How well do first-principles methods describe NaGeNbO5 (P21/c)?

Volume: calculated: r²SCAN+rVV10 12.67 Å³/atom; r²SCAN 12.88 Å³/atom | lab: 12.87 Å³/atom (diffraction)